First-principles data

wurtzite silicon carbide, under uniaxial strain of -2% in the [1-100] direction
functional: PBE
remark: without LO-TO splitting
highest optical phonon frequency at Γ: 823 cm⁻¹
experiment: unstrained SiC (3-layer polytype, F-43m): highest zone-centre phonon 795 cm⁻¹ (Raman)

AgCo3 [Pmmm]
functional: PET-OMat-S (machine-learned potential)
remark: without LO-TO splitting
highest optical phonon frequency at Γ: 252 cm⁻¹

ordered W0.5Mo0.5N [Pmm2]
functional: vdW-DF-cx
remark: without LO-TO splitting
highest optical phonon frequency at Γ: 588 cm⁻¹

GaS (gallium(II) sulfide), sheet, using the GaSe cell parameters
functional: PBEsol
remark: without LO-TO splitting
highest optical phonon frequency at Γ: 329 cm⁻¹